First-principles data

Formula & Space group & experiment & Theory & Average volume per atom [Å^3/atom] \\
\hline
hexagonal zirconium monophosphide & P6₃/mmc & ZrP (Fm-3m): volume = 18.30 Å³/atom (diffraction) & MACE-MPA-0 (machine-learned potential) & 18.6 \\